Calculated properties

| crystal | symmetry | case | measured | method | remark | result |
|---|---|---|---|---|---|---|
| rock-salt SrO | Fm-3m | +1% uniaxial strain along [001] | unstrained SrO (Fm-3m): highest zone-centre phonon = 227 cm⁻¹ (infrared dielectric response) | DFT (PBEsol) | without LO-TO splitting | highest phonon wavenumber at q = 0 (without LO–TO splitting) 212 cm⁻¹ |
| cubic Ag1 Cl6 K2 Lu1 | Fm-3m, #225 | under 4 GPa pressure | - | PBE+D3 | - | calculated E<sub>g</sub> 3.54 eV |
| hexagonal ZnSiN<sub>2</sub> (zinc silicon nitride) | P-6m2, #187 | - | - | DFT-LDA | - | density of states within about 0.2 eV of the Fermi energy 0.268 states/eV per atom; Fermi velocity averaged over the Fermi surface 5.332 10⁵ m/s |
| tetragonal Ag1 Cu2 Ni1 | I-4m2, #119 | -2.4% uniaxial deformation along [110] | - | PET-MAD-S 1.6 (machine-learned potential) | - | E<sub>strain</sub> 3.723 meV/atom; σ<sub>uniaxial</sub> (tensile > 0) -4.076 GPa |